When tetragonal Pt<sub>6</sub>InAl (space group P4/mmm) is calculated with r²SCAN, the volume is 15.5 Å³ per atom.
We ran GGA-PBEsol on orthorhombic RbHgAuS<sub>2</sub> (space group Cmme) and found that its volume is 27.0 Å³ per atom.
In the lab, unstrained KH (Fm-3m) shows a volume of 23.15 Å³/atom (diffraction). We ran r²SCAN on CsCl-type KH (space group Pm-3m) (+2.4% biaxial strain in the (001) plane) (remark: doubtful) and found that its volume is 20.1 Å³ per atom.
Measurements on InN (P63mc) find a volume of 15.39 Å³/atom (diffraction). When rock-salt InN (space group Fm-3m) is calculated with PET-OMAD-S (machine-learned potential), the volume is 12.6 Å³ per atom.
Measurements on LuPd2Sn (Fm-3m) find a volume of 18.34 Å³/atom (diffraction). We ran r²SCAN+SOC on LuPd2Sn (space group Fm-3m) and found that its volume is 18.5 Å³ per atom.
In experiments on BCl (P42/nmc), the volume is 22.29 Å³/atom (diffraction). We ran LDA on tetragonal BCl (space group P4<sub>2</sub>/nmc) and found that its volume is 19.3 Å³ per atom.
When trigonal RbNiAsF<sub>6</sub> (space group P3) is calculated with HSE06, the volume is 17.6 Å³ per atom.
We ran LDA on rhombohedral Sb<sub>3</sub>Se<sub>2</sub> (space group R-3m) and found that its volume is 26.6 Å³ per atom.